DFT results

Ta$_{2}$Pd intermetallic (Fmmm, orthorhombic) was studied in DFT (PBEsol), where its bulk elastic modulus equals 219 GPa.

Within PET-OMat-S (machine-learned potential), the barium mercury phosphide Ba$_{2}$HgP$_{2}$ (I4/mmm, tetragonal) is found to have an elastic constant C$_{44}$ of 1.93 GPa and a Poisson's ratio (Hill) of 0.338.

Within r2SCAN meta-GGA, the silver titanium fluoride Ag$_{3}$TiF$_{7}$ (R3m, rhombohedral) ([11-20] axis strained uniaxially by -1%) is found to have a unit cell dimension c of 9.752 Å, a theoretical density of 5.776 g/cm^3, an average distance from each atom to its closest neighbor of 2.062 Å, a shortest F nearest-neighbour distance of 1.916 Å, a distance from F to its farthest first-shell neighbor of 1.979 Å and an average lateral strain of 0.383 %.

Within r2SCAN meta-GGA, the rubidium copper sulfide RbCu$_{4}$S$_{3}$ (P4/mmm, tetragonal) (using the KCu$_{4}$S$_{3}$ cell parameters) (remark: doubtful) is found to have a ρ$_{ph}$(300 K) in the ab plane of 49.30 μΩ cm, a c-axis resistivity due to electron-phonon scattering at room temperature of 348.2 μΩ cm, a λ of 0.249 and an electron mean free path at room temperature of 4.371 nm.

ordered YSc$_{0.5}$In$_{0.5}$N$_{2}$ (P4/mmm, tetragonal) was studied in HSE06 hybrid DFT, where its computed E$_{g}$ (direct) equals 0.853 eV.

Within PET-OMAD-S (machine-learned potential), Au$_{3}$Li intermetallic (P4/mmm, tetragonal) (using the Au$_{3}$Zn cell parameters) (remark: without LO-TO splitting) is found to have a highest optical phonon frequency at Γ of 378 cm^-1.

Within r2SCAN meta-GGA, full-Heusler VFe$_{2}$Si (at 7.5 gigapascals) (remark: without LO-TO splitting) is found to have a highest optical phonon frequency at Γ of 380 cm^-1.

Within HSE06 hybrid DFT, ordered In$_{0.2}$Ga$_{0.2}$Al$_{0.6}$Sb (R3m, rhombohedral) is found to have a computed band gap E$_{g}$ of 0.81 eV.

Within r²SCAN+D3(BJ), orthorhombic copper metagermanate (biaxially strained by +1% in the (001) plane) (remark: not the ground state) is found to have a maximum spin magnetic moment on a single atom of 0.713 Bohr magnetons, an elastic strain energy of 1.337 meV atom⁻¹ and an average in-plane stress (tensile positive) of 1.810 GPa.

Ca3Sb2S4Te2 (R-3m) was studied in rVV10, where its lowest Γ-point phonon frequency excluding acoustic modes (imaginary reported as negative) equals 25.16 cm^-1.

Within r2SCAN meta-GGA, Zn2SbBr (P-4m2) is found to have a ΔH$_{f}$ of -0.41 eV per atom.

Within GFN1-xTB (tight binding), open-framework Si (Si24) (Cmcm) (+1% biaxial strain in the (010) plane, other dimensions held) is found to have a computed E$_{g}$ (direct) of 0.541 eV. Experiment gives unstrained Si (Cmcm) a smallest direct gap of 1.51 eV (single crystal, optical absorption).

Within DFT (PBEsol), the barium niobium oxide Ba$_{2}$Nb$_{2}$O$_{7}$ (C2/m, monoclinic) (at 16 gigapascals) is found to have a lowest Γ-point phonon frequency excluding acoustic modes (imaginary reported as negative) of -66.69 cm^-1.

Within HSE06 hybrid DFT, tetragonal zircon BiVO4 (I41/amd) (-0.8% uniaxial strain along [100]) is found to have an average volume per atom of 14.2 Å3/atom. When unstrained BiVO4 (I41/amd) is measured, the volume is 14.63 Å³/atom (diffraction).

Zr4NiSn (I422) was studied in MACE-MPA-0 (machine-learned potential), where its bulk elastic modulus equals 109 GPa.

the magnesium zinc sulfide MgZn$_{5}$S$_{6}$ (P3m1, trigonal) was studied in r2SCAN meta-GGA (remark: without LO-TO splitting), where its highest optical phonon frequency at Γ equals 406 cm^-1.